Calculated properties

Q: What does r²SCAN give for Y3InS6 (space group Pnnm, no. 58)?
A: The lattice thermal conductivity in its best direction at 300 K by the Boltzmann equation in r2SCAN is 2.63 W/(m K).

Task: estimate the r²SCAN result for Li2Si2O5 (LS2) (space group Ccc2, no. 37).
Answer: depth of absorption at 30.4 nm by TDDFT 26.8 nm, depth of absorption at 58.4 nm by TDDFT 8.4 nm, reflectance at 30.4 nm by TDDFT 0.52 %, reflectance at 58.4 nm by TDDFT 10.9 % and depth of absorption at 30.4 nm over that at 58.4 nm 3.2

Q: What does r²SCAN give for Sr2CaGe2N2 (space group P21/m)?
A: The resistivity at 300 K is 31.8 μΩ cm.

Task: estimate the GGA-PBEsol result for Y4Pd3Al16 (space group P4/mmm, no. 123).
Answer: formation energy -0.58 eV/atom

Task: estimate the HSE result for ordered Rb1.5Na0.5Te (space group Ibam, no. 72).
Answer: formation energy -1.08 eV/atom

Task: estimate the GGA-PBEsol result for the (30-31) surface of YRu3B2 (space group P6/mmm).
Answer: surface energy 2.58 J/m2

Task: estimate the HSE result for trirutile magnesium antimonate.
Answer: computed band gap 3.30 eV
As measured, MgSb2O6 (P42/mnm) has a band gap of 4.05 eV (powder, UV-vis diffuse reflectance).

Task: estimate the Boltzmann equation in r2SCAN+rVV10 result for ordered BeTe0.6Se0.4 (space group I-4m2, no. 119).
Answer: share of the lattice thermal conductivity that is tunnelling between modes at 300 K by the Boltzmann equation in r2SCAN 0.23 %, ratio of the best direction's lattice thermal conductivity to the worst's at 300 K by the Boltzmann equation in r2SCAN 1.90, lattice thermal conductivity in its worst direction at 300 K by the Boltzmann equation in r2SCAN 23.38 W/(m K), mean width of the phonons, as a share of their frequency, at 300 K by the Boltzmann equation in r2SCAN 0.31 % and mean lattice thermal conductivity at 300 K by the Boltzmann equation in r2SCAN 37.36 W/(m K)

Task: estimate the r²SCAN result for MgInGaTe4 (space group I-4).
Answer: volume 34.2 Å³/atom

Task: estimate the r2SCAN, intrinsic part, bands filled at 300 K result for SrGaGe (space group P63/mmc, no. 194).
Answer: spin Hall conductivity in r2SCAN 17 ħ/e S/cm

Task: estimate the r²SCAN result for LaY3O6 (space group Ia-3, no. 206).
Answer: lattice thermal conductivity along a at 300 K by the Boltzmann equation in r2SCAN 7.07 W/(m K), lattice thermal conductivity along b at 300 K by the Boltzmann equation in r2SCAN 7.07 W/(m K), lattice thermal conductivity along c at 300 K by the Boltzmann equation in r2SCAN 7.07 W/(m K), free path beyond which half of the heat is carried at 300 K by the Boltzmann equation in r2SCAN 86.8 nm, mean lattice thermal conductivity with one isotope of each element at 300 K by the Boltzmann equation in r2SCAN 7.10 W/(m K) and share of the heat-carrying phonons' scattering that is by four-phonon collisions at 300 K by the Boltzmann equation in r2SCAN 2.3 %

Task: estimate the r²SCAN result for B3 calcium sulphide.
Answer: bulk modulus 42 GPa
Experimentally, CaS (Fm-3m) has a bulk modulus of 64 GPa.

Q: What does r²SCAN give for ScTi5N4 (space group C2/m, no. 12)?
A: The density is 4.85 g/cm³, the energy above competing phases is 67 meV/atom, the cohesive energy is 6.30 eV/atom and the states at Fermi level is 0.40 per eV per atom.

Q: What does r²SCAN give for La5CuBi3 (space group P63/mcm)?
A: The density is 8.07 g/cm³, the cohesive energy is 4.27 eV/atom and the states at Fermi level is 0.77 per eV per atom.

Q: What does r²SCAN give for the (10-10) surface of CrRu3 (space group P63/mmc)?
A: The work function is 4.56 eV.

Q: What does perturbation theory (r2SCAN) give for K2HgSnSe4 (space group I-42m, no. 121)?
A: The electronic permittivity, as AMSET was given it is 5.9.

Task: estimate the r²SCAN result for the (001) surface of Ti2MoIn (space group P4/mmm, no. 123).
Answer: surface energy 1.60 J/m2

Q: What does r²SCAN give for LiGaS2 (space group Pna21)?
A: The shear modulus is 24 GPa and the Young's modulus is 62 GPa.

Q: What does r²SCAN give for Re3Fe (space group P63/mmc, no. 194)?
A: The density is 18.44 g/cm³, the energy above competing phases is 75 meV/atom, the cohesive energy is 6.75 eV/atom and the states at Fermi level is 0.83 per eV per atom.

Q: What does time-dependent r2SCAN give for normal spinel magnesium aluminum oxide?
A: The main peak of electron energy loss by TDDFT is 24.9 eV.

Q: What does r2SCANh give for RaSr3Zr4O12 (space group I4mm, no. 107)?
A: The volume is 14.3 Å³/atom.

Task: estimate the AMSET without the carriers' screening of phonons (r2SCAN's bands fitted to HSE06's, with spin-orbit coupling) result for half-Heusler LiGaSi.
Answer: share of polar phonons in the pure crystal's scattering of electrons at 600 K 67 %, ratio of the best axis's peak power factor with electrons at 600 K by AMSET to the worst axis's at that doping 1.0, peak power factor with electrons at 600 K by AMSET along the best axis 64.7 μW/(cm K²), conductivity with 10¹⁹ electrons per cm³ at 600 K by AMSET 293 S/cm and mobility with 10¹⁹ electrons per cm³ at 600 K by AMSET 183 cm²/(V s)

Task: estimate the r2SCAN+U result for BaCuO2 (barium cuprate) (space group Cmcm, no. 63) (remark: without scattering by spins).
Answer: lattice thermal conductivity along a at 300 K by the Boltzmann equation in r2SCAN+U 4.11 W/(m K), lattice thermal conductivity along b at 300 K by the Boltzmann equation in r2SCAN+U 4.79 W/(m K), lattice thermal conductivity along c at 300 K by the Boltzmann equation in r2SCAN+U 7.91 W/(m K), lattice thermal conductivity in its best direction at 300 K by the Boltzmann equation in r2SCAN+U 7.91 W/(m K) and mean lattice thermal conductivity with one isotope of each element at 300 K by the Boltzmann equation in r2SCAN+U 5.63 W/(m K)

Q: What does r2SCAN+rVV10 give for the (001) surface of Hf2Te (space group C2/m)?
A: The surface energy is 0.85 J/m2.